DFT results

- Sn₃PtP₂ [P1], -2.4% isotropic strain within the (001) plane: LAK density of states within about 0.4 eV of the Fermi energy 0.086 states/eV per atom
- Si₂CGe [P3m1], at 4 gigapascals: GFN1-xTB (tight binding) density of states within about 0.2 eV of the Fermi energy 0.072 states/eV per atom
- 6H-carborundum [P6₃mc], +2% isotropic strain within the (101̄0) plane: PET-OMat-S (machine-learned potential) atomic volume 10.8 A^3/atom [experiment: unstrained SiC (6-layer polytype, P63mc): volume = 10.36 Å³/atom (diffraction)]
- Sn₂ZnNa₆ [C2/m], +2.4% isotropic strain within the (010) plane: PBEsol atomic volume 28.7 A^3/atom [experiment: unstrained Sn2ZnNa6 (C2/m): volume = 28.26 Å³/atom (293 K, diffraction)]
- chromium ditelluride (CrTe₂), freestanding sheet, in-plane uniaxial ε = +2%, ⊥ shortest lattice translation: PBEsol density of states within about 0.2 eV of the Fermi energy 0.637 states/eV per atom, spin polarization near the Fermi level 70.87 %, largest atomic spin magnetic moment 2.616 μB, 2D uniaxial stress σ (positive in tension) 0.656 N/m
- BaPO₃ [P2₁/c], +1.5% axial strain in the [100] direction: PET-OMAD-S (machine-learned potential) atomic volume 17.6 A^3/atom
- Mn₂NdSi₂ [I4/mmm], +0.75% axial strain in the [110] direction: PBEsol avg. transverse strain εT -0.153 %
- BiTaBr8 [P2/m]: PET-OMat-S+D3(BJ) (machine-learned potential) atomic volume 32.0 A^3/atom